formula & symmetry & system & method & remark & result & experiment \\
\hline
Zr2Se & P63/mmc & - & MACE-MPA-0 (machine-learned potential) & - & volume per atom 22.1 Å3/atom & Zr2Se (Pnnm): volume 19.98 Å³/atom (diffraction) \\
α-Mg$_2$C$_3$ & - & - & r2SCAN & - & volume per atom 12.5 Å3/atom & - \\
Hf4PdAl & I422 & - & PET-OMat-S (machine-learned potential) & without LO-TO splitting & highest-frequency Γ mode without LO–TO splitting 338 cm⁻¹ & - \\
MgY$_2$HfO$_6$ & R$\bar{3}$ & with the lattice vectors of MgLa$_2$HfO$_6$ & DD-RSH-CAM & - & calculated bandgap energy 6.91 eV & - \\